rhombohedral KMg4Bi3 (#166) / mTASK / computed bandgap energy: 1.42 eV
tetragonal Sr2Ni2OSe2F2 (#139), at 12 GPa / HSE / computed bandgap energy: 0.00 eV
rhombohedral ZnBi2ZrO6 (#146) / r²SCAN / hole eff. mass (directional harmonic avg.): 1.541 m₀
hexagonal Ti2AgCuAl2 (#187) / HSE / formation energy per atom: -0.20 eV per atom
B-vanadium(V) oxide, +1.5% shear strain between [001] and [010] / N12 / strain energy: 0.239 meV atom⁻¹ / shear stress σ_s: 0.491 GPa
TaWTiC3 (R3) / GGA-PBEsol (remark: doubtful) / phonon contribution to the basal-plane electrical resistivity at 300 K: 97.87 micro-ohm cm / phonon contribution to the c-axis resistivity at 300 K: 130.8 micro-ohm cm / electron-phonon coupling constant λ: 2.040 / electron mean free path (EMFP) at 300 K: 0.845 nm
cubic In3BN4 (#215) / SOGGA / incompressibility: 176 GPa
monoclinic calcium tungstate (#13), -0.8% biaxial strain in the (100) plane / GGA-PBEsol (remark: without LO-TO splitting) / highest optical phonon frequency at Γ: 892 cm^-1 [experiment: unstrained CaWO4 (I41/a): highest zone-centre phonon = 911 cm⁻¹ (room-temperature Raman scattering)]
calcite-type gallium borate (#167), -0.8% uniaxial strain along [0001] / HSE06@PBE / computed minimum direct band gap: 6.096 eV
monoclinic Mg5AsP7 (#8) / r²SCAN / formation energy per atom: -0.50 eV per atom
orthorhombic La4RuAu (#65) / HSE (remark: doubtful: it includes the strain energy of another functional's geometry) / formation energy per atom: -0.37 eV per atom
hexagonal LaNi2Al3 (#191) / MACE-MPA-0 (machine-learned potential) (remark: without LO-TO splitting) / highest optical phonon frequency at Γ: 344 cm^-1
Ge3Si3C2 (Pmm2), at 6 GPa / DFT-LDA / near-Fermi-level density of states (DOS, window half-width ≈ 0.2 eV): 0.091 states/eV per atom
tetragonal Rh2ZnAl (#123) / vdW-DF2 / V/N: 14.7 Å³ per atom
monoclinic tin sesquioxide (#12), -1% biaxial strain in the (001) plane / GW (G₀W₀@PBEsol) / computed minimum direct band gap: 2.845 eV
tetragonal ordered Cd0.5Mg0.5S0.5Se0.5 (#115) / r2SCAN+D4 / computed bandgap energy: 2.25 eV
K2Li4LaAcAs4 (C2/m), -0.5% biaxial strain in the (001) plane / GGA-PBEsol (remark: doubtful) / static dielectric constant ε_0: 20.5
monoclinic ordered MoSSe0.5Te0.5 (#8), +1% biaxial strain in the (100) plane / r2SCAN+D3(BJ) / strain energy: 2.821 meV atom⁻¹ / mean in-plane stress (negative in compression): 2.209 GPa
monoclinic Sr2ZrPbO6 (#6) / r2SCAN+rVV10 / CBM effective mass: 0.64 m₀
orthorhombic Mg2CdTe2Se (#36) / WC / hole eff. mass (directional harmonic avg.): 0.390 m₀ / enthalpy of mixing ΔH_mix from the Cmc21 end members Mg2CdTe3 and Mg2CdSe3: 15.29 meV atom⁻¹
HfTi2GeO8 (Imm2) / HSE / computed minimum direct band gap: 3.257 eV
trigonal Th2NSbO (#156) / SevenNet-0 (machine-learned potential) / C44: 45.92 GPa / Poisson's ratio from the Hill-averaged bulk and shear moduli: 0.339 / longitudinal acoustic velocity (polycrystalline average): 4.109 km/s / shear sound speed (polycrystalline): 2.029 km/s / Debye temperature from elastic constants: 242.0 K
rhombohedral CdGa4P4Se (#160) / evGW@r2SCAN / computed minimum direct band gap: 2.466 eV
orthorhombic ordered W0.5Mo1.5Ta (#35) / DFT-LDA / V/N: 15.9 Å³ per atom
Li2Bi2O2SSe (P4mm) / r2SCAN+D3(BJ) / CBM effective mass: 0.28 m₀
cubic SnPtGe (#216) / GGA-PBEsol / incompressibility: 117 GPa
cubic double perovskite strontium aluminum niobate / HLE17 / median optical transition energy: 8.894 eV
brownmillerite Sr2In2O5, +1.6% uniaxial strain along [100] / r²SCAN / V/N: 15.7 Å³ per atom [experiment: unstrained Sr2In2O5 (Ima2): volume = 15.46 Å³/atom (diffraction)]
tetragonal V4WC4 (#87) / RPA@r2SCAN / formation energy per atom: -0.44 eV per atom
hexagonal Zr2W3N5 (#187) / optB88-vdW / near-Fermi-level density of states (DOS, window half-width ≈ 0.2 eV): 0.292 states/eV per atom
orthorhombic W10CuAg (#71) / PET-OMat-S (machine-learned potential) / formation energy per atom: 0.35 eV per atom
rhombohedral NaCaCdInBr6 (#146) / GGA-PBEsol / lowest zone-centre optic mode frequency (negative when imaginary): 39.46 cm^-1 / relative permittivity ε_r (electronic contribution, averaged over directions): 3.978 / direction-averaged n(0): 1.994 / birefringence n_∥ − n_⊥ relative to the optic axis: -0.046